DFT results

LDA+U gives Rb3CuI2 in Immm, #71 (+1.5% biaxial strain in the (001) plane, other dimensions held) a strain energy per atom of 1.706 meV atom⁻¹ and a direction-averaged in-plane stress σ_ip (positive for tension) of 0.409 GPa.
PET-OMAD-S (machine-learned potential) predicts that Au3Li in P4/mmm, #123 (on the lattice of Au3Zn) has a lowest q = 0 optical phonon frequency ν_opt (minus sign if imaginary) of 56.35 1/cm.
r2SCAN+rVV10 predicts that SnIn4Se7 in P-3m1, #164 has a formation energy of -0.62 eV/atom.
hybrid DFT (HSE06) gives Zr2Mo3Ir in R-3m, #166 (+4.5% shear strain between [11-20] and [1-100]) a lowest q = 0 optical phonon frequency ν_opt (minus sign if imaginary) of 112.4 1/cm.
hybrid DFT (HSE06) predicts that L12 Pt3In (+2.25% uniaxial strain along [111], other dimensions held) (remark: without LO-TO splitting) has a highest-frequency Γ mode without LO–TO splitting of 176 1/cm.
DFT (PBEsol) gives MgHgZn2Te4 in P3m1 (remark: doubtful: two programs disagree under PBEsol) an average κ_L at 300 K of 2.429 W/(m·K), an in-plane (⊥ c) lattice thermal conductivity at 300 K of 2.970 W/(m·K), a lattice thermal conductivity κ_L along c at 300 K of 1.347 W/(m·K) and an average κ_L at 300 K (isotopically pure) of 2.475 W/(m·K).
MACE-MPA-0 (machine-learned potential) gives Rh6ZnGaSn4 in P6/mmm, #191 an elastic modulus C44 of 48.90 GPa, a Poisson's ratio (Hill) of 0.303, a polycrystalline longitudinal sound velocity of 4.545 km s⁻¹, a S-wave velocity of the polycrystalline material of 2.417 km s⁻¹ and a θ_D^el of 299.8 K.
PET-OMAD-S (machine-learned potential) predicts that In3BN2P2 in P-4m2, #115 (-0.75% biaxial strain in the (001) plane) has a V/N of 16.4 Å³ per atom.
DFT (PBEsol) gives AuAg2 in Immm, #71 a S-wave velocity of the polycrystalline material of 1.609 km s⁻¹ and a θ_D^el of 211.6 K.
AFQMC predicts that Si3GeN4 in Pm has a cohesive energy (E_coh) of 5.447 eV/atom.
AM05 gives Al2Ge2O7 in C2/m, #12 a calculated lowest direct bandgap of 3.850 eV.
DFT (r2SCAN) gives MgIn2GeN4 in I-42m an a-axis lattice constant of 4.838 Å, a c of 9.295 Å, a theoretical density of 5.840 g/cm^3 and a mean NN distance of 1.976 Å.
DFT (PBEsol) gives BaAu3Ga in I4mm, #107 a bulk elastic modulus of 78 GPa.
MS-PBEl predicts that Ca2AlBiO6 in R3, #146 (remark: doubtful) has a directional harmonic mean hole mass ⟨1/m_h*⟩⁻¹ of 3.417 m_e.
DFT (r2SCAN) gives CrWCu8 in P2/m, #10 a V/N of 12.0 Å³ per atom.
DFT (r2SCAN) predicts that Rb2ZnO2 in Ibam, #72 has a lowest q = 0 optical phonon frequency ν_opt (minus sign if imaginary) of 53.48 1/cm, a relative permittivity ε_r (electronic contribution, averaged over directions) of 3.221 and a static refractive index n(0) averaged over directions of 1.795.
HISS gives LaPtBiO6 in P312, #149 a lowest q = 0 optical phonon frequency ν_opt (minus sign if imaginary) of 111.6 1/cm.
DFT (PBEsol) predicts that BeCdSn2Bi4 in I-4, #82 has a density of states within about 0.2 eV of the Fermi energy of 0.116 states/eV per atom.
HISS gives diyttrium carbide electride (+3% shear strain between [11-20] and [1-100]) a lowest q = 0 optical phonon frequency ν_opt (minus sign if imaginary) of 129.3 1/cm.
hybrid DFT (HSE06) predicts that Au2CrO2 in P-3m1, #164 (+1% biaxial strain in the (0001) plane) has a spin polarisation near the Fermi level of 74.71 %, a maximum spin magnetic moment on a single atom of 2.600 Bohr magnetons, a strain energy per atom of 2.124 meV atom⁻¹ and a direction-averaged in-plane stress σ_ip (positive for tension) of 2.640 GPa.
r2SCAN+rVV10 predicts that Nb4Rh4Ga2BiSb in I-4, #82 (remark: doubtful) has an electron effective mass of 0.24 m_e.
DFT (PBEsol) predicts that MgAgInAl in Cm, #8 has a formation energy of -0.05 eV/atom.
DFT (r2SCAN) gives thallium(I) orthovanadate (Tl3VO4) in Imm2, #44 a formation energy of -1.68 eV/atom.
DFT (LDA) predicts that niobium dioxyfluoride (NbO2F) in Cc, #9 has a calculated bandgap energy of 2.42 eV. In experiments on NbO2F (alloy, Pm-3m), the band gap is 3.2 eV.
DFT (r2SCAN) gives Nb2PtPd3 in Pmm2, #25 a formation energy of -0.54 eV/atom.
RPA@r2SCAN gives IrRhCuSi in F-43m a formation energy of -0.44 eV/atom.
r2SCAN+D3(BJ)-ATM+SOC gives Pt2CdCu in P4/mmm, #123 a density of states within about 0.2 eV of the Fermi energy of 0.413 states/eV per atom and an average Fermi velocity of 6.954 10⁵ m/s.
DFT (r2SCAN) predicts that CsKCd2As2 in C2/m has a maximum zone-centre vibrational frequency of the computational cell of 201.0 1/cm.
PBEsol+DMFT predicts that HfWVN3 in Imm2, #44 has a largest lasting magnetic moment of any d shell in the paramagnetic regime of 0.446 Bohr magnetons, a largest unscreened (instantaneous) d-shell local moment of 1.832 Bohr magnetons and a quasiparticle mass enhancement of 1.398.
DFT (r2SCAN) predicts that PdAlO2 in R-3m, #166 has a phonon-limited in-plane resistivity ρ_ab at 300 K of 2.714 uOhm cm, a phonon-limited resistivity along the c axis at 300 K of 58.82 uOhm cm, a total EPC strength λ of 0.065 and an electron MFP at 300 K of 60.04 nm.
MS1 predicts that Sr2La2Ag2SeS5 in Cm (remark: doubtful: it includes the strain energy of another functional's geometry) has a formation energy of -1.70 eV/atom.
DFT (PBEsol) gives MgRh2AgB in P4/mmm (remark: without LO-TO splitting) a highest-frequency Γ mode without LO–TO splitting of 588 1/cm.